Calculated properties

r2SCAN run on zinc-blende InSb, uniaxial strain ε = -1% along [110] (remark: without LO-TO splitting) finished: maximum zone-center phonon frequency (no LO-TO splitting) = 175 1/cm; vs experiment: unstrained InSb (F-43m): highest zone-centre phonon 184.8 cm⁻¹
PET-OMat-S (machine-learned potential) run on EuScZn4 [No. 47] (remark: without LO-TO splitting) finished: maximum zone-center phonon frequency (no LO-TO splitting) = 206 1/cm
r²SCAN+rVV10 run on ZrSnSe3Te [No. 156] (remark: without LO-TO splitting) finished: maximum zone-center phonon frequency (no LO-TO splitting) = 246 1/cm
rVV10 run on HfMo4Se10 [No. 164] (remark: without LO-TO splitting) finished: maximum zone-center phonon frequency (no LO-TO splitting) = 276 1/cm
PBEsol run on In3Ga2Al2P7 [No. 119], in the unit cell of In3Ga2Al2As7 (remark: without LO-TO splitting) finished: maximum zone-center phonon frequency (no LO-TO splitting) = 395 1/cm
PBEsol run on ZrVRu2 [No. 123] (remark: without LO-TO splitting) finished: maximum zone-center phonon frequency (no LO-TO splitting) = 260 1/cm
PBEsol run on BaSi6N8O [No. 44], (001) in-plane biaxial strain of -3.6% (remark: without LO-TO splitting) finished: maximum zone-center phonon frequency (no LO-TO splitting) = 1200 1/cm
vdW-DF3-opt1 run on CaNi3Al2 [P6/mmm] (remark: without LO-TO splitting) finished: maximum zone-center phonon frequency (no LO-TO splitting) = 393 1/cm
N12 run on NbO [No. 221], uniaxial strain ε = +0.5% along [111] (remark: without LO-TO splitting) finished: maximum zone-center phonon frequency (no LO-TO splitting) = 549 1/cm
PET-OMat-S (machine-learned potential) run on MgPt4PdSb [No. 123] (remark: without LO-TO splitting) finished: maximum zone-center phonon frequency (no LO-TO splitting) = 254 1/cm
r2SCAN run on Ag2CaCl4 [No. 12] (remark: without LO-TO splitting) finished: maximum zone-center phonon frequency (no LO-TO splitting) = 239 1/cm
HSE06 run on HgZnTe2 [No. 122], under an applied pressure of 4.5 GPa (remark: without LO-TO splitting) finished: maximum zone-center phonon frequency (no LO-TO splitting) = 208 1/cm
r2SCAN run on TaCu3 [No. 139], in the unit cell of TaNi3 (remark: without LO-TO splitting) finished: maximum zone-center phonon frequency (no LO-TO splitting) = 269 1/cm
PBEsol run on BaHfAs2O8 [No. 12], under an applied pressure of 4 GPa (remark: without LO-TO splitting) finished: maximum zone-center phonon frequency (no LO-TO splitting) = 931 1/cm
PET-OMAD-S (machine-learned potential) run on Si3CGe2 [I-4m2] (remark: without LO-TO splitting) finished: maximum zone-center phonon frequency (no LO-TO splitting) = 573 1/cm
PBEsol run on LaAgO [No. 129] (remark: without LO-TO splitting) finished: maximum zone-center phonon frequency (no LO-TO splitting) = 445 1/cm
PET-OMat-S (machine-learned potential) run on Y2Ir2In [No. 71] (remark: without LO-TO splitting) finished: maximum zone-center phonon frequency (no LO-TO splitting) = 183 1/cm
PBEsol run on La2InFeO6 [No. 148] (remark: not the ground state; without LO-TO splitting) finished: maximum zone-center phonon frequency (no LO-TO splitting) = 632 1/cm
r2SCAN run on cubic Hf3N4 [No. 220], +3% strain along [110], no Poisson relaxation (remark: without LO-TO splitting) finished: maximum zone-center phonon frequency (no LO-TO splitting) = 695 1/cm
HSE06 run on Au3Li [Pm-3m] (remark: without LO-TO splitting) finished: maximum zone-center phonon frequency (no LO-TO splitting) = 285 1/cm
HSE06 run on chalcopyrite CuBSe2 [I-42d], -4.5% biaxial strain in the (100) plane (remark: without LO-TO splitting) finished: maximum zone-center phonon frequency (no LO-TO splitting) = 650 1/cm
PBEsol run on Li5AlO4 [P2/m] (remark: without LO-TO splitting) finished: maximum zone-center phonon frequency (no LO-TO splitting) = 704 1/cm
MACE-MPA-0 (machine-learned potential) run on gamma′-Ni3Al [Pm-3m], -0.8% biaxial strain in the (001) plane (remark: without LO-TO splitting) finished: maximum zone-center phonon frequency (no LO-TO splitting) = 308 1/cm
optB88-vdW run on Sn3GeS2Se6 [No. 156] (remark: without LO-TO splitting) finished: maximum zone-center phonon frequency (no LO-TO splitting) = 301 1/cm